DFT results

Crystal	Symmetry	Method	Cell volume per atom [A^3/atom]	observed
N31 Ti29	No. 123	r2SCAN	10	-
CsSc9Ir8Pt4Al5Te2	P3m1	r2SCAN	19	-
Lu1 Ni1 Si1	No. 194	r2SCAN	16	-
As1 Ca1 Co1 O5	No. 15	r2SCAN	12	-
GdZn7Ni11AlO32	Cm	r²SCAN+U	10	-
BiSbTe4	P2/m	r²SCAN+rVV10	33	-
SrSc2Zr2Sb2S	I4/mmm	r2SCAN	24	-
Be2 Cu2 Ni1	No. 123	r2SCAN	10	-
Be1 K2 Se4 Sn1	No. 121	r²SCAN+rVV10	26	-
La1 O3 Rh1	No. 62	r2SCAN	13	volume = 12.43 Å³/atom (294 K, diffraction)
Ag1 Au4 Pt1	No. 63	r²SCAN+rVV10	17	-
Bi4 Pb1 Te12 Y3	No. 160	r²SCAN+rVV10	35	-